Computed values

## Ga3PAsSb in P3m1
LDA results
remark: without LO-TO splitting
highest optical phonon frequency at Γ: 350 1/cm

## HfZrSi2 in Pmn21
PET-OMAD-S (machine-learned potential) results
remark: without LO-TO splitting
highest optical phonon frequency at Γ: 396 1/cm

## MgSiO3 in R3c
SevenNet-l3i5+D3(BJ) (machine-learned potential) results
remark: without LO-TO splitting
highest optical phonon frequency at Γ: 809 1/cm
lab value: MgSiO3 (R-3): highest zone-centre phonon = 802 cm⁻¹ (powder, 293 K, Raman spectroscopy)

## rhombohedral ScZnAlO4 in #160
rigid-ion Morse (force field) results
remark: without LO-TO splitting
highest optical phonon frequency at Γ: 795 1/cm

## MoSiC2 in P63mc
MACE-MPA-0 (machine-learned potential) results
remark: without LO-TO splitting
highest optical phonon frequency at Γ: 659 1/cm

## monoclinic Na2CdSnSe4 in #12
PBEsol results
remark: without LO-TO splitting
highest optical phonon frequency at Γ: 205 1/cm

## tetragonal RuCoAl in #107
PBEsol results
remark: without LO-TO splitting
highest optical phonon frequency at Γ: 340 1/cm

## trigonal EuGaAl2As in #156
PBEsol results
remark: without LO-TO splitting
highest optical phonon frequency at Γ: 293 1/cm